Calculated properties

Lu2AgCuO4 in P-6m2, #187 by r2SCAN → formation energy per atom -2.51 eV atom⁻¹
YRh2In in Fm-3m, #225 by r2SCAN → bulk modulus B0 142 GPa
Zn15PdTe15 in Pmn21 by r2SCAN → volume 28.0 Å3/atom
MgTa2O6 in Fddd by HSE06 → net magnetic moment μ 0.00 Bohr magnetons per atom
PuB6O12 in R-3, #148 by r2SCAN+rVV10 (remark: the magnetic order is undecided) → net magnetic moment μ 0.11 Bohr magnetons per atom
Mg25SnSe27 in I4mm, #107 by HSE06 → calculated band gap Eg 1.20 eV
Ti9Si5Te2 in P2_1/c, #14 by r2SCAN, for its lowest face → γs 0.27 J/m², work function Φ 4.05 eV
(C16H17ONTe)(C16H17O2N) in P1, #1, (1 0 1) surface plane by r2SCAN+D4 → γ_surf 0.12 J/m²
Ba3SrGe2 in Pmc2_1, #26 by r2SCAN → volumetric mass density 4.73 g/cm³, energy above the lowest-energy combination of other phases 2 meV atom⁻¹, crystal binding energy relative to isolated atoms 3.26 eV atom⁻¹
ZrFeGe2 in Pbam by r2SCAN → formation energy per atom -0.48 eV atom⁻¹
Ti4Ge7TcF32 in Pm, #6 by r2SCAN+U+rVV10 (remark: the magnetic order is undecided) → net magnetic moment μ 0.11 Bohr magnetons per atom
Sr7Pb2Ta2N6 in C2, #5, elements: metals by r2SCAN+rVV10 → lowest antisite pair formation energy 3.41 eV
(SF6)(F2) in C2/m, #12, (1 1 -1) surface plane by r2SCAN+rVV10 → γ_surf 0.06 J/m²
NaBa31Ti7PN32 in P1 by r2SCANh → volume 20.9 Å3/atom
Hf5Re3Hg3 in I4mm by r2SCAN → formation energy per atom -0.29 eV atom⁻¹
rutile (titanium(IV) oxide) by DD-r2SCANH → calculated band gap Eg 3.45 eV [experiment: band gap = 3.05 eV (rutile)]
La12Cu11AuO36 in P-1, #2 by r2SCAN → net magnetic moment μ 0.00 Bohr magnetons per atom
HfZrI8 in P2, #3 by r2SCAN → elastic shear modulus 4 GPa, E-modulus 10 GPa
Zn9O8(OH)F in Pnma, #62 by HSE06+D3 → net magnetic moment μ 0.00 Bohr magnetons per atom
ScTaGe in P4/nmm, #129 by r2SCAN → volumetric mass density 8.72 g/cm³, energy above the lowest-energy combination of other phases -8 meV atom⁻¹, crystal binding energy relative to isolated atoms 5.96 eV atom⁻¹, total DOS at the Fermi energy 0.45 per eV per atom
Ni8P8H in P1, #1, non-spin-polarized by r2SCAN → volume 12.0 Å3/atom
rhombohedral CrCl3 in R-3 by r2SCAN+U+rVV10 → volumetric mass density 2.96 g/cm³, energy above the lowest-energy combination of other phases -293 meV atom⁻¹ [experiment: CrCl3 (hexagonal): density = 2.87 g/cm³ (298 K)]
BiAlTe2 in P-3m1, (11-21) surface by r2SCAN+rVV10 (remark: perhaps lowered by a distortion) → γ_surf 0.20 J/m²
Ti2Nb4Hg4Al2C3 in R-3m, #166 by r2SCAN+rVV10 → net magnetic moment μ 0.00 Bohr magnetons per atom
CaMg4O5 in I4/m, #87 by HSE06 → calculated Eg (direct) 5.99 eV
KNbSe2 in Cm, #8 by the study of doping limits (r2SCAN+rVV10, against HSE06's band edges) → EC − EF at the n-type doping limit 0.54 eV
Y3In2 in P4/mbm, #127 by r2SCAN → volume 29.0 Å3/atom
Ti2RuBe in P4/mmm, #123 by r2SCAN → volume 13.6 Å3/atom
Li2PdGeO4 in Pnnm, #58 by HSE06 → calculated Eg (direct) 1.35 eV, calculated electronic band gap Eg with SOC included 0.57 eV
Ba2Ag2O5 in Pbam, #55 by HSE06 → calculated band gap Eg 0.28 eV
Sm3Ru2GaGe2 in Cmcm, #63, (0 1 0) surface plane by RPBE (remark: on (010), nearest to Ga) → Ea(N2(g) dissociative adsorption, RPBE) 0.54 eV, RPBE energy barrier for N2 dissociation from the molecularly adsorbed state 1.15 eV, transition-state energy ETS for dissociative adsorption of N2 with the RPBE functional 0.54 eV, dissociative chemisorption energy of N2 with fragments on neighbouring sites at the RPBE level -1.62 eV
LaAlN2 in P3_121, #152 by r2SCAN → net magnetic moment μ 0.00 Bohr magnetons per atom